When the Al3 Ca3 Nb1 O14 Si2(21-31) surface [P321, No. 150] is calculated with r2SCAN, the surface energy γ is 1.37 J/m^2.

When Sb on Te's site in KMg2HTe2 [P4/mmm] is calculated with r²SCAN+rVV10, against HSE06's band edges, the acceptor transition level of the dopant relative to the valence-band maximum is 1.13 eV and the energy separation between the deepest defect level and the nearest band edge is 1.13 eV.

When Cu1 N2 O6 [Pmc2_1, No. 26] is calculated with r²SCAN+U+rVV10, the density is 2.59 g/cc and the energy relative to the most stable decomposition products is 15 meV atom⁻¹.

When Ir2 Nd2 O7 [R-3, No. 148] is calculated with r2SCAN, the K0 is 162 GPa.

When ordered CoSb2.25As0.75 [R-3, No. 148] is calculated with r²SCAN+rVV10, the formation energy per atom is -0.16 eV/atom.

We ran r²SCAN+rVV10 on F4 S3 Zn5 [C222_1, No. 20] and found that its hydrogenic donor binding energy is 47.7 meV, its donor Bohr radius is 15.5 Å and its ε_static (point-charge screening) is 9.8.

When stillwellite-type BaBPO5 is calculated with r2SCAN, the K0 is 90 GPa.

We ran r2SCAN on the Ag6 O8 Te1(01-12) surface [R-3, No. 148] and found that its surface energy γ is 0.52 J/m^2.

When 4H-NbSe2 [P-6m2, No. 187] is calculated with r²SCAN+rVV10, the atomic volume is 22.4 Å³/atom. When it is measured, the volume is 21.56 Å³/atom (diffraction).

We ran r2SCAN on Br1 Cd1 I3 In1 Li1 [Pnma, No. 62] and found that its atomic volume is 33.8 Å³/atom.

We ran r2SCAN on Cu1 Lu3 Se7 Si1 [P6_3, No. 173] and found that its atomic volume is 22.4 Å³/atom.

We ran r²SCAN+rVV10 on the As5 Ir7 Se9 Te2(111) surface [P1, No. 1] (remark: may be polar) and found that its surface energy γ is 1.30 J/m^2.

When Pb3Y4F18 [P-421c] is calculated with HSE06, the computed direct gap Eg^dir is 6.61 eV.

When TiW2B4 [Immm] is calculated with r2SCAN, the magnetic moment per atom is 0.00 μB/atom.

We ran r2SCAN on Ti2RuAu2 [I4/mmm] and found that its density is 12.36 g/cc, its energy relative to the most stable decomposition products is 112 meV atom⁻¹, its cohesive energy Ec is 5.02 eV/atom and its DOS at the Fermi level is 0.73 per eV per atom.

When the I1 Na5 O6(11-1) surface [C2/m, No. 12] is calculated with r2SCAN, the surface energy γ is 0.71 J/m^2.

We ran r2SCAN on Ba3 Br1 Ca4 Cl1 H12 [P-6, No. 174] and found that its formation energy per atom is -0.92 eV/atom.

When Hg10GeTcSe4S8 [P1] is calculated with r²SCAN+rVV10, the density is 7.29 g/cc, the energy relative to the most stable decomposition products is 190 meV atom⁻¹, the cohesive energy Ec is 2.35 eV/atom and the DOS at the Fermi level is 0.14 per eV per atom.

When PtAuSn2 [P-3m1] is calculated with r²SCAN+rVV10, the magnetic moment per atom is 0.00 μB/atom.

When Cu1 F6 Li3 [Ia-3, No. 206] is calculated with r²SCAN+U, the K0 is 62 GPa.

We ran r2SCAN on O9 Os2 Rb2 [P-1, No. 2] and found that its formation energy per atom is -1.33 eV/atom.

We ran r2SCAN on the Bi2 Ge2 O7(110) surface [Fd-3m, No. 227] (remark: may be polar) and found that its surface energy γ is 0.86 J/m^2.

When As7 Mg16 N24 Re1 [Pm, No. 6] is calculated with r²SCANh, the density is 4.14 g/cc.

We ran r²SCAN+rVV10 on Ba7 Bi1 Cu2 [P4bm, No. 100] and found that its density is 4.74 g/cc, its energy relative to the most stable decomposition products is 86 meV atom⁻¹, its cohesive energy Ec is 2.87 eV/atom and its DOS at the Fermi level is 0.57 per eV per atom.

We ran r²SCAN+rVV10 on Cd1 F35 K17 Mg9 O1 [I4mm, No. 107] and found that its K0 is 56 GPa.

We ran RPBE on the (111) surface of HfZn2Al [P4/mmm] (slab: large) and found that its H adsorption energy (RPBE) is -0.44 eV.

When the Ga1 K1 S2(211) surface [I-42d, No. 122] is calculated with r2SCAN, the surface energy γ is 0.46 J/m^2.

We ran r²SCAN+rVV10 on Al2 C5 Cd2 Ti9 Tl2 [P-6m2, No. 187] and found that its formation energy per atom is -0.70 eV/atom.

When Al1 O1 Sn1 Ta1 Ti5 [Pmn2_1, No. 31] is calculated with r2SCAN, the density is 6.83 g/cc, the cohesive energy Ec is 5.42 eV/atom and the DOS at the Fermi level is 0.81 per eV per atom.

When Al2 Ge1 Si1 Ta2 [Amm2, No. 38] is calculated with r2SCAN, the atomic volume is 15.7 Å³/atom.

When Si1 W8 Zn1 [P4/nmm, No. 129] is calculated with r2SCAN, the density is 16.98 g/cc, the energy relative to the most stable decomposition products is 131 meV atom⁻¹, the cohesive energy Ec is 6.90 eV/atom and the DOS at the Fermi level is 0.62 per eV per atom.

When wurtzite InSb is calculated with r²SCAN+rVV10, the density is 5.65 g/cc, the energy relative to the most stable decomposition products is 11 meV atom⁻¹ and the cohesive energy Ec is 2.90 eV/atom. Measurements on InSb (F-43m) find a density of 5.78 g/cm³ (300 K). Measurements on InSb (zincblende, F-43m) find a cohesive energy of 2.8 eV per atom.